Experimentally, unstrained Ir3Ti (Pm-3m) has a volume of 14.36 Å³/atom (diffraction).
Q: What does r²SCAN give for Cu3Au-type Ir₃Ti (+1% biaxial strain in the (001) plane)?
A: The cell volume per atom is 14.4 Å^3/atom.

Q: What does GGA-PBEsol give for As3Se2 (R-3m)?
A: The cell volume per atom is 21.4 Å^3/atom.